Computed values

Task: estimate the PBEsol result for β-cristobalite SiO2 (I-42d).
Answer: volume per atom 15 A^3/atom
Experimentally, SiO2 (P3221) has a volume of 12.54 Å³/atom (diffraction).

Task: estimate the PBE result for NaH (Fm-3m) (at 12 GPa).
Answer: theoretical direct gap Eg,dir 5.258 eV

Task: estimate the r²SCAN result for α-Ta.
Answer: volume per atom 18 A^3/atom
When Ta (Im-3m) is measured, the volume is 18.01 Å³/atom (diffraction).

Q: What does r²SCAN give for SrGaSnH (P3m1)?
A: The volume per atom is 22 A^3/atom.
Experiment gives it a volume of 22.59 Å³/atom (diffraction).